Simulation summary

HSE06 predicts that cubic InAl3Sb4 in P-43m has a calculated energy band gap of 1.5 eV.

r2SCAN+U gives monoclinic CrP2O7 in P2_1 a maximum local magnetic moment of 1.76 μ_B, a μ_0M_s of 0.19 T and an energy advantage of parallel spin alignment over the best alternative arrangement of 4 meV per magnetic atom.

r2SCAN+D4 gives the orthorhombic ZrSe5(010) surface in Cmcm an IP of 5.3 eV.

RPBE gives the (100) surface of BiPdSe in P213 a specific surface energy of 0.3 J m-2.

HSE06 gives tetragonal Ba2SeO5 in I4mm a calculated energy band gap of 3.9 eV.

r2SCAN predicts that Er2Fe3Si5 in P4/mnc has an average volume per atom of 14 Å^3/atom.

HSE06 gives AgInTe2 in P-4m2 a calculated minimum direct energy gap of 0.69 eV. In the lab, AgInTe2 (I-42d) shows a smallest direct gap of 1.12 eV (300 K, absorption).

r2SCAN gives monoclinic Y2PdGe in P2_1/m a ΔEf of -1.0 eV atom⁻¹.

r2SCAN predicts that orthorhombic Ta2Ni3Ru3 in Pmmm has a bulk modulus B0 of 268 GPa.

HSE06 gives monoclinic Ag2HgSnTe2S2 in C2 a calculated minimum direct energy gap of 0.83 eV.

r2SCAN gives orthorhombic La3SnN2 in Pmmn a ρ_calc of 6.13 g/cm³, an energy relative to the most stable decomposition products of 30 meV/atom, an E_coh of 5.40 eV atom⁻¹ and a N(EF) of 0.48 per eV per atom.

r2SCAN gives O_i in orthorhombic Nd3SbTe2 in Immm (remark: 4f moments left out) a binding energy of an extra oxygen atom to the host lattice of 4.16 eV, a lattice volume expansion due to a single oxygen interstitial of 12.7 Å³ and a net spin moment change of the simulation cell after inserting one oxygen atom of 0.00 μ_B.

r2SCAN gives Fe6CoAl in P4/mmm a bulk modulus B0 of 174 GPa.

r2SCANh gives rhombohedral LiY18Cu5Si6S42 in R3 a magnetic moment per atom of 0.0 Bohr magnetons per atom.

HSE06 predicts that monoclinic Cu2HgSnTeSe3 in Cm has a calculated minimum direct energy gap of 0.29 eV and a calculated band gap with SOC of 0.19 eV.

r2SCAN gives cubic Sc2RhGa in Fm-3m a ΔEf of -0.8 eV atom⁻¹.

r2SCAN gives monoclinic Sc5TaC4 in C2/m an average volume per atom of 15 Å^3/atom.

r2SCAN+U predicts that ZnMn2F6 in P42/mnm has a maximum local magnetic moment of 4.26 μ_B, a μ_0M_s of 0.00 T and an energy advantage of parallel spin alignment over the best alternative arrangement of -8 meV per magnetic atom.

HSE06 predicts that orthorhombic La4AuO4I3 in Amm2 has a calculated minimum direct energy gap of 3.37 eV.

r2SCAN0 gives SrZr7SbO16 in P1 a maximum local magnetic moment of 0.11 μ_B and a μ_0M_s of 0.04 T.

r2SCAN gives hexagonal TaSn2 in P6_222 an average volume per atom of 21 Å^3/atom. Experimentally, TaSn2 (Fddd) has a volume of 22.04 Å³/atom (diffraction).

r2SCAN predicts that hexagonal V6SiC4 in P6_3/mmc (rich: C) has a surface energy of the easiest face's energetically favored termination at the upper limit of the C chemical potential of 2.48 J m-2 and a Φ (lowest-energy face, lowest-energy termination, C-rich limit) of 4.55 eV.

r2SCAN+rVV10 gives rhombohedral WO3 in R3c a magnetic moment per atom of 0.0 Bohr magnetons per atom.

r2SCAN predicts that the (111) surface of AgPt5Se8 in F-43m has a specific surface energy of 0.6 J m-2.